Simulation summary

| Formula | Space group | System | experiment | Method | Remark | Result |
|---|---|---|---|---|---|---|
| NbTaW2 | F-43m, cubic | - | - | PBEsol | - | average volume per atom 16.4 Å³ per atom |
| ClNNa4 | P-6m2, hexagonal | - | - | PBE0 | - | calculated energy band gap 0.53 eV |
| MoSTe | R3m | - | - | LDA | - | average volume per atom 20.0 Å³ per atom |
| CsCl-type AgCd | - | lattice fixed to that of MgAg | - | PBEsol | - | bulk elastic modulus 110 GPa |
| S3SeW2 | Cm, monoclinic | at 1 gigapascals | - | GFN1-xTB (tight binding) | doubtful | average electron effective mass 0.68 m0 |
| LaSSbZn | P4/nmm, tetragonal | - | - | LDA | - | near-Fermi-level density of states (DOS, window half-width ≈ 0.2 eV) 0.137 states/eV per atom |
| Al2InN6Sc3 | P3m1, trigonal | at 8 gigapascals | - | SCAN | - | calculated E_g (direct) 1.739 eV |
| TaVW2 | Pmmm | - | - | WC | - | average volume per atom 15.6 Å³ per atom |
| Co2RuTa | P4/mmm, tetragonal | - | - | PET-OMat-S (machine-learned potential) | - | average volume per atom 13.0 Å³ per atom |
| ClNZn2 | P3m1, trigonal | +2% isotropic strain within the (0001) plane | - | PET-MAD-S 1.6+D3(BJ) (machine-learned potential) | - | E_strained − E_unstrained 8.426 meV per atom; average in-plane stress (tensile positive) 4.021 GPa |
| cubic SrZrO3 | Pm-3m | - | - | HSE06 | - | calculated energy band gap 4.82 eV |
| O3V2 | R-3m, rhombohedral | +1.6% isotropic strain within the (0001) plane | unstrained O3V2 (R-3c): volume 9.88 Å³/atom (diffraction) | PET-MAD-S 1.6 (machine-learned potential) | - | average volume per atom 18.4 Å³ per atom |
| tetragonal perovskite BaO3Ti | - | - | highest zone-centre phonon 515 cm⁻¹ (single crystal, Raman) | rigid-ion Morse (force field) | doubtful; without LO-TO splitting | ω_max(Γ) 645 cm^-1 |
| ReSe4W | - | isolated sheet | - | PBE | - | near-Fermi-level density of states (DOS, window half-width ≈ 0.2 eV) 0.283 states/eV per atom |
| Mo4S3Se5 | Cm, monoclinic | - | - | rev-vdW-DF2 | - | enthalpy of formation -0.81 eV/atom |
| Fe3Co2Ni | Cmmm | +1.5% biaxial strain in the (010) plane, other dimensions held | - | PBE | - | magnetization M 2.08 μB per atom |